We ran r2SCANh on hübnerite (manganese tungsten oxide) (remark: without LO-TO splitting) and found that its highest optical phonon frequency at Γ is 885 cm-1. Experimentally, MnWO4 (P2/c) has a highest zone-centre phonon of 885 cm⁻¹ (Raman and IR spectroscopy). When wurtzite aluminium nitride is calculated with r2SCAN+D4 (remark: without LO-TO splitting), the highest optical phonon frequency at Γ is 747 cm-1. Experiment gives AlN (F-43m) a highest zone-centre phonon of 646 cm⁻¹ (film, infrared spectroscopic ellipsometry). When zinc-blende boron monophosphide (F-43m) is calculated with rVV10 (remark: without LO-TO splitting), the highest optical phonon frequency at Γ is 792 cm-1. In experiments on it, the highest zone-centre phonon is 794 cm⁻¹ (zinc blende, 300 K, Raman scattering). When zinc-blende gallium monophosphide (F-43m) is calculated with PBE0 (remark: without LO-TO splitting), the highest optical phonon frequency at Γ is 364 cm-1. When it is measured, the highest zone-centre phonon is 365 cm⁻¹ (zincblende, quoted experimental phonon frequency). We ran r2SCAN on 3C-carborundum (F-43m) (remark: without LO-TO splitting) and found that its highest optical phonon frequency at Γ is 799 cm-1. Measurements on it find a highest zone-centre phonon of 797.5 cm⁻¹ (3C (zinc blende), 292 K, FTIR reflectance). When β-cesium sulphate is calculated with r2SCAN+rVV10 (remark: without LO-TO splitting), the highest optical phonon frequency at Γ is 1136 cm-1. We ran PBE0 on α-gallium mononitride (remark: without LO-TO splitting) and found that its highest optical phonon frequency at Γ is 710 cm-1. As measured, it has a highest zone-centre phonon of 692 cm⁻¹ (300 K, inelastic x-ray scattering). When YLF (lithium yttrium tetrafluoride) is calculated with PBE0 (remark: without LO-TO splitting), the highest optical phonon frequency at Γ is 450 cm-1. In experiments on it, the highest zone-centre phonon is 447 cm⁻¹ (Raman). We ran LDA on 211 MAX phase Ta₂AlC (remark: without LO-TO splitting) and found that its highest optical phonon frequency at Γ is 691 cm-1. We ran revPBE+D3 on monoclinic zinc tungsten oxide (remark: without LO-TO splitting) and found that its highest optical phonon frequency at Γ is 876 cm-1. Measurements on it find a highest zone-centre phonon of 908 cm⁻¹ (wolframite, monoclinic, powder, 300 K, Raman scattering). We ran AM05 on zinc-blende indium monoarsenide (remark: without LO-TO splitting) and found that its highest optical phonon frequency at Γ is 207 cm-1. In the lab, InAs (F-43m) shows a highest zone-centre phonon of 215 cm⁻¹ (polycrystal, far-infrared reflectivity). We ran optB86b-vdW on zinc-blende InSb (F-43m) (remark: without LO-TO splitting) and found that its highest optical phonon frequency at Γ is 170 cm-1. In experiments on it, the highest zone-centre phonon is 179.6 cm⁻¹ (zincblende, 300 K, polarized micro-Raman). When rock-salt strontium monoselenide (Fm-3m) is calculated with PET-MAD, harmonic, on a structure that the potential relaxed and DFT didn't (remark: without LO-TO splitting), the highest optical phonon frequency at Γ is 137 cm-1. As measured, it has a zone-centre TO phonon of 141 cm⁻¹. When rock-salt AgBr (Fm-3m) is calculated with r2SCAN (remark: without LO-TO splitting), the highest optical phonon frequency at Γ is 82 cm-1. Measurements on AgBr (Fm-3m) find a highest zone-centre phonon of 79 cm⁻¹ (290 K, far-infrared reflection). When KV₄O₁₀ (Cmcm) is calculated with r2SCAN+D4 (remark: without LO-TO splitting), the highest optical phonon frequency at Γ is 1082 cm-1. When zinc aluminate spinel is calculated with PBE0 (remark: without LO-TO splitting), the highest optical phonon frequency at Γ is 786 cm-1. In the lab, it shows a highest zone-centre phonon of 758 cm⁻¹ (single crystal, Raman). We ran HSE06 on 211 MAX phase vanadium aluminium carbide (remark: without LO-TO splitting) and found that its highest optical phonon frequency at Γ is 719 cm-1. We ran HSE06 on cubic perovskite barium zirconium oxide (remark: without LO-TO splitting) and found that its highest optical phonon frequency at Γ is 496 cm-1. Experiment gives BaZrO3 (Pm-3m) a highest zone-centre phonon of 516 cm⁻¹ (cubic perovskite, single crystal, infrared reflectivity with Kramers-Kronig analysis). When skutterudite cobalt triantimonide is calculated with AM05 (remark: without LO-TO splitting), the highest optical phonon frequency at Γ is 277 cm-1. In the lab, CoSb3 (Im-3) shows a highest zone-centre phonon of 275 cm⁻¹ (skutterudite, highest infrared-active F_u mode, far-infrared spectroscopy). We ran vdW-DF-cx on orthorhombic potassium tetrathioantimonate (remark: without LO-TO splitting) and found that its highest optical phonon frequency at Γ is 360 cm-1. As measured, K3SbS4 (Cmc21) has a highest zone-centre phonon of 390 cm⁻¹ (powder, Raman). When rutile ZnF2 (P42/mnm) is calculated with r2SCAN+D3 (remark: without LO-TO splitting), the highest optical phonon frequency at Γ is 528 cm-1. Measurements on it find a highest zone-centre phonon of 522 cm⁻¹ (rutile, single crystal, B2g, Raman). We ran rev-vdW-DF2 on K3YF6 (P21/c) (remark: without LO-TO splitting) and found that its highest optical phonon frequency at Γ is 452 cm-1. When caesium hexafluorohafnate (P-3m1) is calculated with vdW-DF-cx (remark: without LO-TO splitting), the highest optical phonon frequency at Γ is 577 cm-1. When hexagonal cadmium(II) selenide is calculated with r2SCAN+D3 (remark: without LO-TO splitting), the highest optical phonon frequency at Γ is 189 cm-1.